DFT results

1. Ti2Se3 in R-3m, +2% axial strain in the [11-20] direction: HSE DOS near EF (about ±0.2 eV) 0.401 states/eV per atom
2. Mn2Pd4InP in R-3m: GGA-PBEsol DOS near EF (about ±0.2 eV) 0.498 states/eV per atom, spin polarization near EF -8.99 %, VRH shear modulus G 36.37 GPa, Hill-averaged Young's modulus 101.1 GPa, c11 217.9 GPa, c12 139.7 GPa
3. 1T-TaS2, -1.5% axial strain in the [11-20] direction: r²SCAN+D3(BJ) DOS near EF (about ±0.2 eV) 0.486 states/eV per atom, average electron speed at the Fermi level 5.449 10⁵ m/s, ΔE vs. the undeformed cell 2.332 meV per atom, uniaxial stress (tension positive) -2.577 GPa
4. LaTi2B2 in I4/mmm: TM DOS near EF (about ±0.2 eV) 0.761 states/eV per atom
5. ErP in P63/mmc: r²SCAN DOS near EF (about ±0.2 eV) 2.393 states/eV per atom, average electron speed at the Fermi level 0.295 10⁵ m/s, spin polarization near EF -96.66 %, largest atomic spin magnetic moment 2.924 Bohr magnetons; vs lab value: ErP (NaCl type): ordered moment = 5.7 μB (for Er, low temperature, neutron diffraction)
6. Pd5SnTe2 in I4/mmm, +2% biaxial strain in the (001) plane: r²SCAN+D3(BJ) DOS near EF (about ±0.2 eV) 0.453 states/eV per atom, ΔE vs. the undeformed cell 5.235 meV per atom, half-trace of the in-plane stress tensor (compression negative) 1.777 GPa
7. LaMnGe in P4/nmm, +2% uniaxial strain along [001]: r²SCAN+SOC DOS near EF (about ±0.2 eV) 0.915 states/eV per atom, largest atomic spin magnetic moment 3.439 Bohr magnetons, maximum on-site orbital magnetic moment (absolute value) 0.004 Bohr magnetons; vs lab value: unstrained LaMnGe (P4/nmm): ordered moment = 3.58 μB (for Mn, 2 K, neutron powder diffraction)
8. LuSi2 in I4_1/amd: HSEsol DOS near EF (about ±0.2 eV) 0.255 states/eV per atom